{"formula": "orthorhombic SiS₂", "case": "+0.8% (001) biaxial strain", "xc": "r2SCAN+D4", "volume [Å³ per atom]": 25.0, "observed": "unstrained SiS2 (Ibam): volume = 24.65 Å³/atom (diffraction)"}
{"formula": "Sn", "sg": "Pm-3m", "xc": "r2SCAN meta-GGA", "density of states within about 0.4 eV of the Fermi level [states/eV per atom]": 0.535, "highest zone-centre vibration of the computed cell [cm⁻¹]": 112.2}
{"formula": "cubic CaMg₄La", "sg": "F4̄3m", "xc": "MACE-MPA-0 (machine-learned potential)", "bulk modulus [GPa]": 31}
{"formula": "ScInMg2Al2O8", "sg": "Pm", "case": "at 3 GPa", "xc": "r2SCAN meta-GGA", "mean electron effective mass [electron masses]": 0.38}
{"formula": "MgZn3Cd2O6", "sg": "Cm", "case": "+2% biaxial strain in the (100) plane, other dimensions held", "xc": "PW91", "hole mass (harmonic mean over directions) [m_e]": 0.418, "energy relative to the unstrained cell [meV/atom]": 7.787, "mean in-plane stress, positive in tension [GPa]": 4.509}
{"formula": "cubic Fe₃AlH", "sg": "Pm3̄m", "xc": "PET-OMat-S (machine-learned potential)", "volume [Å³ per atom]": 10.0}
{"formula": "WSSe", "case": "2D slab", "xc": "GGA-PBEsol", "remark": "doubtful", "ionization potential [eV]": 5.13}
{"formula": "Cu3Au-type ZrIr₃", "case": "-0.5% (001) biaxial strain", "xc": "MACE-MPA-0 (machine-learned potential)", "remark": "without LO-TO splitting", "highest zone-center phonon frequency [cm⁻¹]": 197}
{"formula": "hexagonal AlB₂As₃", "sg": "P6̄m2", "xc": "PBEsol+D3(BJ)", "density of states within about 0.4 eV of the Fermi level [states/eV per atom]": 0.260}
{"formula": "monoclinic Rb₂AuCuO₂", "sg": "C2/m", "xc": "GGA-PBEsol", "elastic Debye temperature [K]": 138.6}
{"formula": "orthorhombic ZrNbMn", "sg": "Imma", "xc": "GGA-PBE", "longest distance from Nb to its first shell of neighbours [Å]": 3.097}
{"formula": "Cr₄S₃OBr₄", "case": "2D slab, strained +0.5% along both in-plane axes", "xc": "DFT-LDA", "remark": "doubtful", "electron affinity [eV]": 5.47}
{"formula": "hexagonal TaP", "sg": "P6₃/mmc", "xc": "GGA-PBE", "density [g/cm³]": 11.08, "mean distance to the nearest neighbour [Å]": 2.543, "lattice constant a [Å]": 3.299, "lattice constant c [Å]": 6.738, "mean distance from the P site to its 6 nearest neighbours [Å]": 2.543, "observed": "TaP (I41md): density = 11.143 g/cm³ (X-ray)"}
{"formula": "LaRh2Ge2", "sg": "I4/mmm", "xc": "GGA-PBE", "volume [Å³ per atom]": 19.2}
{"formula": "trigonal Fe₃MnPtNi", "sg": "P3m1", "xc": "GGA-PBE", "theoretical band gap [eV]": 0.00}
{"formula": "4H-Ge", "case": "shear strain of +3.6% between the [11̄00] and [112̄0] directions", "xc": "GGA-PBE", "lowest optical phonon at the zone centre (negative if imaginary) [cm⁻¹]": 46.19}
{"formula": "rhombohedral CsNbF₆", "sg": "R3̄", "case": "-1.5% strain applied along the [0001] axis", "xc": "GGA-PBEsol", "remark": "doubtful", "lattice constant a [Å]": 7.996, "observed": "unstrained CsNbF6 (R-3): a = 7.866, c = 8.162 Å (diffraction)"}
{"formula": "orthorhombic LiZrNbAg", "sg": "Pmm2", "case": "+2% (100) biaxial strain", "xc": "GGA-PBE", "remark": "doubtful", "energy relative to the unstrained cell [meV/atom]": 6.317}
{"formula": "Pd3Au5", "sg": "I4/mmm", "xc": "PET-OMat-S (machine-learned potential)", "shear modulus (Hill average) [GPa]": 27.99, "Young's modulus (Hill average) [GPa]": 78.98, "elastic constant C11 [GPa]": 179.2, "elastic constant C12 [GPa]": 118.2, "elastic constant C13 [GPa]": 143.4, "elastic constant C33 [GPa]": 168.8}
{"formula": "trigonal W₂Mo₂S₇Se", "sg": "P3m1", "case": "P = 2 GPa", "xc": "PET-OMat-S+D3(BJ) (machine-learned potential)", "volume [Å³ per atom]": 17.2}
{"formula": "BaAl2HfO6", "sg": "I-42m", "xc": "revPBE", "mean electron effective mass [electron masses]": 1.68}
{"formula": "trigonal Ga₃B₃N₅As", "sg": "P3m1", "xc": "rev-vdW-DF2", "density of states within about 0.4 eV of the Fermi level [states/eV per atom]": 0.127}
{"formula": "δ-TaN", "xc": "rSCAN", "mean Fermi velocity [10⁵ m/s]": 10.36}
{"formula": "orthorhombic HgCdSSe", "sg": "Pmm2", "xc": "DFT-LDA", "lowest optical phonon at the zone centre (negative if imaginary) [cm⁻¹]": 29.30}